First-principles data

With HISS, we obtain for Sc2(CN2)3 [R-3c] a calculated Eg (HISS) of 5.34 eV and a calculated excess of the smallest direct bandgap over the fundamental bandgap at the HISS level of 0.05 eV.
Experiment gives As2Se3 (P21/c) a band gap of 1.99 eV (single crystal, 10 K, electroabsorption). Calculations on monoclinic arsenic(III) selenide with HISS yield a calculated Eg (HISS) of 2.30 eV and a calculated excess of the smallest direct bandgap over the fundamental bandgap at the HISS level of 0.24 eV.
With HISS, we obtain for CdCu2SiTeS3 [Cm] a calculated Eg (HISS) of 2.17 eV and a calculated excess of the smallest direct bandgap over the fundamental bandgap at the HISS level of 0.09 eV.
Calculations on MgAl2Se4 [R-3m] with HISS yield a calculated Eg (HISS) of 2.58 eV and a calculated excess of the smallest direct bandgap over the fundamental bandgap at the HISS level of 0.00 eV.